DFT results

We ran r²SCAN+rVV10 on RbKLi₂O₂ (C2/m, no. 12) and found that its volume is 15.2 Å³ per atom.
Experimentally, BaZn2(AsO4)2 (P21/c) has a volume of 15.90 Å³/atom (diffraction). We ran PBEsol on BaZn₂(AsO₄)₂ (R3̄, no. 148) and found that its volume is 13.0 Å³ per atom.
When Ta2W6CoAl (P2/m) is calculated with r²SCAN, the volume is 15.7 Å³ per atom.
We ran r²SCAN on Y3Si6N11 (P4bm) and found that its volume is 11.9 Å³ per atom.
We ran r²SCAN+rVV10 on Cs₂LaSb₄O₁₂Cl (R3̄, no. 148) and found that its volume is 18.6 Å³ per atom.
We ran r²SCAN+U on CoAs₂O₆ (P3̄1m, no. 162) and found that its volume is 9.9 Å³ per atom.
When GdCuHg2Cd12S16 (I-42m) is calculated with r²SCAN+rVV10, the volume is 24.9 Å³ per atom.
When AgIn₂₆As₂₆I (F4̄3m, no. 216) is calculated with HSEsol, the volume is 27.9 Å³ per atom.
We ran r²SCAN on Sr₅Pt₂Ag₂Sb₄Cl₂ (R3̄m, no. 166) and found that its volume is 28.0 Å³ per atom.
In the lab, MgAl2O4 (Fd-3m) shows a volume of 9.45 Å³/atom (diffraction). We ran r²SCAN on magnesium aluminate (R3m, no. 160) and found that its volume is 9.4 Å³ per atom.
We ran r²SCAN+rVV10 on Mg6Zn4In3Te14 (P-3m1) and found that its volume is 31.0 Å³ per atom.
When PbBi2O4 (C2) is calculated with optB86b-vdW, the volume is 18.5 Å³ per atom.